Calculated properties

We ran HSE06 hybrid DFT on orthorhombic Ba₂HgSb₂ [Cmc2₁] and found that its calculated widest DOS gap near the Fermi level EF is 0.570 eV and its calculated HOMO-LUMO gap is 0.570 eV.
When the point defect Re_{Ge} in tetragonal germanium disulfide (GeS₂) [I-42d] (1-in-10 replacement) is calculated with r2SCAN0 (remark: doubtful), the calculated widest DOS gap near the Fermi level EF is 2.636 eV. Experimentally, undoped GeS2 (phase not stated) has a band gap of 3.4 eV.
We ran SCAN+rVV10 on Sc3NO3 [P21/m] and found that its calculated widest DOS gap near the Fermi level EF is 1.586 eV and its calculated HOMO-LUMO gap is 1.586 eV.
When tetragonal vanadyl molybdate (VMoO₅) [P4/n] is calculated with HSE06 hybrid DFT (remark: doubtful), the calculated widest DOS gap near the Fermi level EF is 2.472 eV. In the lab, it shows a band gap of 1.6 eV (photoacoustic spectroscopy).